MnFeB2 (P21/m, #11), (001) biaxial strain, ε∥ = +1%, ε⊥ = 0 by PBE -> net magnetic moment μ 0.81 Bohr magnetons per atom; vs experiment: unstrained MnFeB2 (alloy, Pnma): saturation moment per atom 0.6816 μB (magnetometry)
MnCd2S3 (I-4m2) by HSE06 -> net magnetic moment μ 0.00 Bohr magnetons per atom
MoReS3Se (P3m1) by r2SCAN+rVV10 -> net magnetic moment μ 0.14 Bohr magnetons per atom
WMo2ReS8 (P3m1, #156) by revTPSS -> net magnetic moment μ 0.04 Bohr magnetons per atom
MnIr6Ni5 (P4/mmm, #123) by PBE -> net magnetic moment μ 0.09 Bohr magnetons per atom
CrTe2, sheet, +1% uniaxial strain in its plane, at right angles to a shortest lattice vector by PBEsol -> net magnetic moment μ 0.79 Bohr magnetons per atom
MnHg2Ge2 (Fmmm, #69) by vdW-DF-C09 (remark: not the ground state) -> net magnetic moment μ 0.15 Bohr magnetons per atom
MnRh (Pm-3m, #221) by r2SCAN -> net magnetic moment μ 2.09 Bohr magnetons per atom
Sr2RuSnO6 (I4/m, #87), +1.5% [110] uniaxial strain by PBEsol -> net magnetic moment μ 0.20 Bohr magnetons per atom
SrMn2As2 (P-3m1, #164) by LDA (VWN) (remark: not the ground state) -> net magnetic moment μ 0.89 Bohr magnetons per atom
V2SbTe (P-6m2) by LDA (remark: not the ground state) -> net magnetic moment μ 0.73 Bohr magnetons per atom
NiPd (Pm-3m, #221) by LDA -> net magnetic moment μ 0.00 Bohr magnetons per atom
CrFeN2 (P-4m2, #115) by r2SCAN -> net magnetic moment μ 0.51 Bohr magnetons per atom
CrPtTe4 (P2/m), at 8 GPa by PBE -> net magnetic moment μ 0.47 Bohr magnetons per atom
CsCrP2Te7 (C2, #5), +2% [100] uniaxial strain by PW91 -> net magnetic moment μ 0.27 Bohr magnetons per atom
HfVTi2O8 (Cmm2, #35) by LAK -> net magnetic moment μ 0.08 Bohr magnetons per atom
BaCuF4 (Cmc21, #36) by PBE -> net magnetic moment μ 0.17 Bohr magnetons per atom
Li2Co5Si4O14 (P-1, #2) by r2SCAN -> net magnetic moment μ 0.12 Bohr magnetons per atom
Tl2CuVO4 (P21, #4) by r2SCAN -> net magnetic moment μ 0.00 Bohr magnetons per atom
Sr2ZrRuO6 (C2/m), +0.75% uniaxial strain along [100] by PBE -> net magnetic moment μ 0.20 Bohr magnetons per atom
MgMn6Sn6 (P6/mmm) by PBE -> net magnetic moment μ 1.07 Bohr magnetons per atom
Co2AlO4 (Imma, #74) by PBE+U -> net magnetic moment μ 0.00 Bohr magnetons per atom
FeCo2NiB4 (Pm, #6), 8 GPa by PBE -> net magnetic moment μ 0.00 Bohr magnetons per atom
CaNiSi2O6 (C2/c, #15), -2% [001] uniaxial strain by r2SCAN -> net magnetic moment μ 0.20 Bohr magnetons per atom
ZrCr3N4 (Cmmm, #65), 3 GPa by r2SCAN -> net magnetic moment μ 1.06 Bohr magnetons per atom
MnFe2CoB2 (Cm) by r2SCAN -> net magnetic moment μ 1.52 Bohr magnetons per atom
vanadium trifluoride (R-3c, #167) by PBEsol -> net magnetic moment μ 0.50 Bohr magnetons per atom
BaPbRu2O6 (Imm2, #44) by LAK -> net magnetic moment μ 0.40 Bohr magnetons per atom
ZrAl3-type MnPd3, AFM, alternating (100) planes by PBE -> net magnetic moment μ 0.00 Bohr magnetons per atom
LaVO3 (Pm-3m) by LDA -> net magnetic moment μ 0.11 Bohr magnetons per atom
Ni3Cu4 (C2/m), +1.5% uniaxial strain along [010] by PBE -> net magnetic moment μ 0.04 Bohr magnetons per atom
quadruple perovskite CCTO, +1.5% (111) biaxial strain by LDA -> net magnetic moment μ 0.00 Bohr magnetons per atom